formula	space group	method	remark	calculated VBM–CBM gap [eV]	experiment
C18H18O4	P-1	r²SCAN+rVV10	-	3.11	-
AlAs3O9	Cc	HSE06	-	4.94	-
Ba3MgO9Sb2	P-3m1	HSE06	-	2.44	-
C9H14ClN3O3	P21	HSE06	-	4.54	-
Sc2AlSi2	P4/mbm	r2SCAN	-	0.00	-
Cl7Cs3Mn2	I4/mmm	HSE06	-	5.44	-
S3Se4Y8Zn	R-3m	HSE06	-	0.00	-
Ba5CaSr12	Cmmm	r2SCAN	-	0.00	-
I4O2Rb2U	C2/m	r²SCAN+rVV10	-	1.47	-
NbNiSe5	Cmcm	HSE06	-	0.00	-
ErNa2O8PW	Ibca	r2SCAN	4f levels left out	5.37	-
HoK3Nd2O6	C2/m	HSE06	4f levels left out	5.24	-
Br4GaNaZn	P21/m	HSE06	-	3.99	-
Rb3NaU2S6	C2/m	HSE06	-	2.43	-
Al5C3N	P63/mmc	GW (G0W0@r²SCAN)	-	2.66	Al5C3N (alloy, P63/mmc): band gap 2.2 eV
KO4OsRb2	I4/mmm	HSE06	-	1.77	-
CaCuSb	P-6m2	HSE06	-	0.00	-
AcH2Br	P-3m1	HSE06	-	3.70	-
Tl2AgCuCl5	Cmc21	r²SCAN+U+rVV10	-	0.00	-
TlPdCl6	C2/m	r²SCAN+rVV10	-	0.52	-
Ba4Cu2La2O9	P-4n2	r²SCAN+U	-	1.95	-
Ca2Ga5Ge	Cmcm	r2SCAN	-	0.00	-
ordered Cs0.5Li0.5CuCl2	I222	r²SCAN+rVV10	-	2.71	-
BrFeO2Ra	Cmcm	HSE06	-	1.74	-